Calculated properties

Formula & Space group & System & experiment & Method & Cell volume per atom [Å^3/atom] \\
\hline
NbI3Br2 & P-1 & - & - & r2SCAN+rVV10 & 35.5 \\
TaMn$_{2}$ & Fd$\bar{3}$m & spin polarization neglected & TaMn2 (P63/mmc): volume = 13.26 Å³/atom (diffraction) & DFT (PBE) & 13.1 \\
Tl$_{4}$WO$_{5}$ & Aea2 & - & - & DFT (r2SCAN) & 24.4 \\
Na$_{2}$MnCl$_{5}$ & C2/m & - & - & r2SCAN+U & 25.9 \\
RuCrSr$_2$O$_6$ & P4/mmm & - & - & r2SCAN+U & 11.8 \\
CsNaCu$_{6}$S$_{4}$ & P$\bar{1}$ & - & - & DFT (r2SCAN) & 18.1 \\
Cu2V2O7 & Fdd2 & - & volume = 12.71 Å³/atom (diffraction) & DFT (r2SCAN) & 12.8 \\
Rb$_{2}$KFeF$_{5}$ & Fmmm & - & - & r2SCAN+U & 18.2 \\
NbTcO$_{4}$Cl$_{4}$ & Amm2 & - & - & r2SCAN+rVV10 & 20.7 \\
LiYTeS & R3m & - & - & hybrid DFT (HSE06) & 24.2 \\
perovskite LaPdO3 & - & - & volume = 12.86 Å³/atom (diffraction) & DFT (r2SCAN) & 13.0 \\
Ta$_{2}$Ni$_{2}$BP & Pmn2$_{1}$ & spin polarization neglected & - & DFT (PBE) & 12.1 \\
Si$_{5}$B$_{2}$Se & I$\bar{4}$2m & - & - & DFT (PBE) & 16.5 \\
HgSe & C2/c & - & HgSe (F-43m): volume = 28.07 Å³/atom (diffraction) & r2SCAN+D4 & 27.6 \\
Y3NiAl3Si2 & P-62m & - & - & DFT (PBE) & 18.9 \\
SrCu4P2 & P42/mnm & - & - & r2SCAN+rVV10 & 14.8 \\